| formula | space group | case | method | remark | result | measured |
|---|---|---|---|---|---|---|
| intermetallic Fe6Cu3PdNi2 | P4/mmm | -2.25% biaxial strain in the (001) plane | DFT-PBEsol | - | average volume per atom 11.3 Å³/atom | - |
| magnesium zinc oxide Mg2ZnO3 | I4/mmm | -0.5% biaxial strain in the (100) plane | DFT-PBEsol | - | lowest optical phonon frequency at Γ (imaginary shown as negative) 159.8 cm⁻¹; direction-averaged optical dielectric constant 3.825; long-wavelength refractive index n∞ averaged over polarisation directions 1.956 | - |
| Cu2SiSe3 | Cc | - | LC-ωPBE | - | optical absorption threshold at 10 per micron 6.504 eV; R(589 nm) 15.00 %; refractive index at 589 nm 2.264; k (589 nm) 0.000; refractive index at 193 nm 3.125; k (193 nm) 0.070 | - |
| intermetallic Ti2W2Cu3 | P3m1 | - | mBEEF | doubtful: it includes the strain energy of another functional's geometry | formation energy per atom 0.05 eV per atom | - |
| C30H18 | C2/c | at 4 GPa | AK13 | - | electron effective mass 1.20 m0 | - |
| intermetallic BaPb5 | P6/mmm | - | HISS | - | density of states N(E) averaged over approximately EF ± 0.2 eV 0.376 states/eV per atom | - |
| NaAlS2 | R3m | - | PET-MAD-S 1.6 (machine-learned potential) | doubtful: the cell is unstable against strain in DFT | C11 114.3 GPa; C12 35.11 GPa; C13 17.23 GPa; C33 140.2 GPa; C44 -21.99 GPa | - |
| SnPbHg6Se6Te2 | Pm | - | DFT-HSE06 | - | calculated energy gap 0.00 eV | - |
| Pb5STe2Se2 | Imm2 | +1% uniaxial strain along [010] | DFT-HSE06 | - | lattice parameter a 4.420 angstrom; unit-cell edge length b 6.361 angstrom; c-axis length 22.15 angstrom; D_calc 7.899 g/cm³; average distance from each atom to its closest neighbor 3.075 angstrom; minimum first-shell distance around Pb 2.990 angstrom | - |
| GeHfO3 | Pm-3m | at 9 GPa | MS-PBEl | doubtful | direction-averaged hole mass mh (harmonic mean) 1.553 m0 | - |
| AuSnBi | F-43m | - | rev-vdW-DF2 | - | average volume per atom 27.3 Å³/atom | - |
| C28H30O2S2 | P-1 | at 1 GPa | PET-MAD-S 1.6+D3(BJ) (machine-learned potential) | without LO-TO splitting | maximum zone-center phonon frequency (no LO-TO splitting) 3188 cm⁻¹ | - |
| Ge4RuP4 | P1 | -0.75% uniaxial strain along [100] | DFT-HSE06 | - | calculated smallest direct gap 1.971 eV; E_strained − E_unstrained 0.524 meV atom⁻¹; uniaxial stress (+ tensile, − compressive) -1.210 GPa | - |
| Sr3Cu2Fe2O5S2 | I4/mmm | +2% biaxial strain in the (001) plane, other dimensions held | DFT-PBEsol | - | net spin moment 0.54 Bohr magnetons per atom | - |
| Al5N3P2 | I4/mmm | - | r2SCAN+D4 | - | density of states N(E) averaged over approximately EF ± 0.2 eV 0.144 states/eV per atom | - |
| lanthanum lutetium oxide | P3m1 | - | MACE-MPA-0 (machine-learned potential) | without LO-TO splitting | maximum zone-center phonon frequency (no LO-TO splitting) 504 cm⁻¹ | - |
| ruthenium tetroxide | C2/c | - | rev-vdW-DF2 | - | median of the optical transition energies 4.306 eV | - |
| hafnium zirconium nitride HfZr4N5 | I4/mmm | +2.4% biaxial strain in the (001) plane | DFT-PBEsol | - | density of states N(E) averaged over approximately EF ± 0.2 eV 0.337 states/eV per atom; E_strained − E_unstrained 24.16 meV atom⁻¹; average in-plane stress (σxx + σyy)/2 (tensile > 0) 13.26 GPa | - |
| intermetallic EuCu2Ga2 | P4/nmm | - | DFT-HSE06 | - | compression modulus 64 GPa | - |
| intermetallic TaMnNiRh | I-4m2 | -0.75% uniaxial strain along [001] | DFT-HSE06 | doubtful: it relaxed to a cell whose proportions differ from the given one's by over 8% | calculated energy gap 0.00 eV | - |
| intermetallic TaNbW6 | Cmmm | - | PET-OMat-S (machine-learned potential) | - | average volume per atom 16.6 Å³/atom | - |
| orthorhombic bismuth(III) selenide | Pnma | +1.5% uniaxial strain along [010], other dimensions held | DFT-PBEsol | - | electron effective mass 0.19 m0 | unstrained Bi2Se3 (R-3m): electron mass 0.155 m_e |
| Ru3Ni2Co2 | C2/m | - | MACE-MPA-0 (machine-learned potential) | - | G_VRH 123.1 GPa; VRH-averaged elastic modulus E 315.2 GPa; polycrystalline Poisson's ratio ν (Hill average) 0.281; speed of sound (longitudinal, polycrystalline) 6.257 km s⁻¹; transverse acoustic velocity vT in polycrystalline form 3.454 km s⁻¹; elastic Debye temperature θD 495.3 K | - |
| intermetallic RhCo5 | P-62m | - | r2SCAN+rVV10 | - | average volume per atom 11.2 Å³/atom | - |
| corundum-type indium(III) sulfide | - | +0.5% uniaxial strain along [11-20] | DFT-PBEsol | - | average volume per atom 22.0 Å³/atom | unstrained In2S3 (R-3c): volume 21.83 Å³/atom (diffraction) |
| intermetallic W2IrRh3Al2 | Cmmm | - | optB88-vdW | doubtful: it includes the strain energy of another functional's geometry | formation energy per atom -0.60 eV per atom | - |
| strontium lutetium iron oxide Sr2LuFeO6 | Fm-3m | +2% biaxial strain in the (001) plane | TM | not the ground state | net spin moment 0.30 Bohr magnetons per atom | - |
| Cd3Zn3Se5Te | P3m1 | +1.6% biaxial strain in the (0001) plane, other dimensions held | MS-PBEl | - | calculated smallest direct gap 0.705 eV | - |
| potassium thallium tantalum selenide KTl2TaSe4 | I-42m | on the lattice of RbTl2TaSe4 | rVV10 | - | calculated smallest direct gap 2.114 eV | - |
| C22H12S2 | P21 | at 6 GPa | DFT (LDA) | - | calculated smallest direct gap 1.060 eV | - |
| PbCdSeTe | P-4m2 | - | DFT-PBEsol | - | average volume per atom 36.6 Å³/atom | - |
| strontium stannate | Imma | at 7.5 GPa | DFT-r2SCAN | - | average volume per atom 12.8 Å³/atom | SrSnO3 (Pnma) at ambient pressure: volume 13.07 Å³/atom (diffraction) |